Computed values

delta-SnAu, ε_[1-100] = +2%, uniaxial
functional: HISS
theoretical band gap: 0.00 eV
expt.: unstrained SnAu (B8_1, P63/mmc): band gap = 0 eV (a metal, no gap)

LaSnO (space group P4/nmm)
functional: HISS+SOC
volume: 23.2 Å³/atom

SrLi2S2 (space group P-3m1)
functional: rev-vdW-DF2
energy of formation: -1.81 eV/atom

cubic IrWGe (space group F-43m)
functional: DFT-HSE06
volume: 17.1 Å³/atom

trigonal SnZrS<sub>4</sub> (space group P-3m1), 2:2 superlattice
functional: r2SCAN+D3(BJ)
density: 4.104 g/cm³
mean distance to the nearest neighbour: 2.566 Å
lattice constant a: 3.665 Å
lattice constant c: 23.53 Å
mean distance from Sn to its 6 nearest neighbours: 2.570 Å
mean distance from Zr to its 6 nearest neighbours: 2.561 Å

CdZn3SSe3 (space group Cm)
functional: r2SCAN50+SOC
theoretical band gap: 4.65 eV

BaPdO3 (space group P6322)
functional: DFT-r2SCAN
hole mass (harmonic mean over directions): 2.230 m_e

triclinic Bi<sub>4</sub>O<sub>7</sub> (space group P-1), (100) biaxial strain, ε = +1.5%
functional: DFT-r2SCAN
theoretical band gap: 1.57 eV
expt.: unstrained Bi4O7 (P-1): band gap = 1.89 eV (optical gap quoted from earlier work)

orthorhombic TiGeO<sub>4</sub> (space group Pmn2<sub>1</sub>)
functional: PET-OMat-S (machine-learned potential)
mean lattice thermal conductivity at 300 K: 6.437 W/(m K)
mean lattice thermal conductivity at 300 K with a single isotope of each element: 6.484 W/(m K)

tetragonal MoNbTi<sub>3</sub>Si<sub>3</sub> (space group P4mm)
functional: DFT-r2SCAN
density of states within about 0.2 eV of the Fermi level: 0.743 states/eV per atom

cubic GaMn (space group P2<sub>1</sub>3), using the MnSi cell parameters
functional: PBEsol+DMFT
largest lasting moment of a d shell in the paramagnet: 1.716 μB
largest instantaneous moment of a d shell: 2.510 μB
mass enhancement of the quasiparticles: 3.908

tetragonal Ga<sub>2</sub>MgSiP<sub>4</sub> (space group I-42m), using the MgGa<sub>2</sub>SiAs<sub>4</sub> cell parameters
functional: DFT-PBEsol
remark: doubtful
mean electronic relative permittivity: 10.93
long-wavelength refractive index (mean over directions): 3.306

β-SrBr<sub>2</sub> (space group Fm-3m)
functional: HSE06+BSE
refractive index at 589 nm with excitons: 1.998

monoclinic GaTaSeCl<sub>4</sub> (space group C2), -3% [100] uniaxial strain, lateral dimensions fixed
functional: DFT-HSE06
theoretical smallest direct gap: 2.547 eV

Ba2Zn4Al2SiGe (space group Amm2)
functional: HISS
volume: 21.8 Å³/atom

Pb2GaNbO6 (space group P4/mmm)
functional: BEEF-vdW
volume: 13.1 Å³/atom

rhombohedral In<sub>4</sub>ZnP<sub>4</sub>Se (space group R3m)
functional: optB86b-vdW
theoretical smallest direct gap: 0.471 eV

tetragonal ZrCu<sub>4</sub>S<sub>4</sub> (space group I-42m)
functional: DFT-r2SCAN
remark: doubtful
birefringence (extraordinary less ordinary index): -0.046

CaF2 (space group Fm-3m)
functional: HSEsol
theoretical band gap: 9.30 eV
expt.: band gap = 11.92 eV

hexagonal LiICl<sub>2</sub> (space group P6<sub>3</sub>/mmc)
functional: PBEsol+D3(BJ)
volume: 24.9 Å³/atom

Ag2Au3Zn (space group P4/mmm)
functional: r2SCAN+rVV10
density of states within about 0.2 eV of the Fermi level: 0.261 states/eV per atom

rhombohedral Cd<sub>5</sub>MgTe<sub>6</sub> (space group R3)
functional: DFT-r2SCAN
lowest optical phonon at the zone centre (negative if imaginary): 29.61 cm⁻¹
mean electronic relative permittivity: 6.808
long-wavelength refractive index (mean over directions): 2.609

trigonal Zn<sub>2</sub>Rh<sub>3</sub>Sb (space group P-3m1), ε_[11-20] = +2%, uniaxial
functional: DFT-r2SCAN
remark: without LO-TO splitting
top optical phonon: 205 cm-1

Fe7Co (space group Im-3m)
functional: DFT-r2SCAN
volume: 11.6 Å³/atom

tetragonal ZnPd<sub>3</sub>Mg<sub>2</sub> (space group P4/mmm)
functional: DFT-PBEsol
density of states within about 0.2 eV of the Fermi level: 0.276 states/eV per atom
shear modulus (Hill average): 48.68 GPa
Young's modulus (Hill average): 128.7 GPa
elastic constant C11: 186.2 GPa
elastic constant C12: 74.85 GPa
elastic constant C13: 105.5 GPa

orthorhombic VLaO<sub>4</sub> (space group Pban)
functional: DFT (LDA)
volume: 12.7 Å³/atom
expt.: VLaO4 (P21/c): volume = 13.91 Å³/atom (diffraction)

orthorhombic Ir<sub>2</sub>SrBaGe<sub>6</sub> (space group Amm2)
functional: optB88-vdW
density of states within about 0.2 eV of the Fermi level: 0.372 states/eV per atom

Pt3SeS3Te2 (space group P3m1), -2.4% biaxial strain in the (0001) plane
functional: DFT-r2SCAN
density of states within about 0.2 eV of the Fermi level: 0.224 states/eV per atom

In2GaAlAs4 (space group P3m1, no. 156), using the In2GaAlP4 cell parameters
functional: r2SCAN+D4
theoretical smallest direct gap: 0.667 eV

monoclinic Hg<sub>2</sub>PdRb<sub>2</sub>Cl<sub>8</sub> (space group C2/m)
functional: mBEEF
theoretical smallest direct gap: 2.217 eV

orthorhombic V<sub>2</sub>NbTaO<sub>10</sub> (space group Amm2)
functional: r2SCAN+D3(BJ)
volume: 15.3 Å³/atom

tetragonal Hf<sub>2</sub>SrBa<sub>2</sub>O<sub>7</sub> (space group I4/mmm)
functional: DFT-HSE06
remark: without LO-TO splitting
top optical phonon: 743 cm-1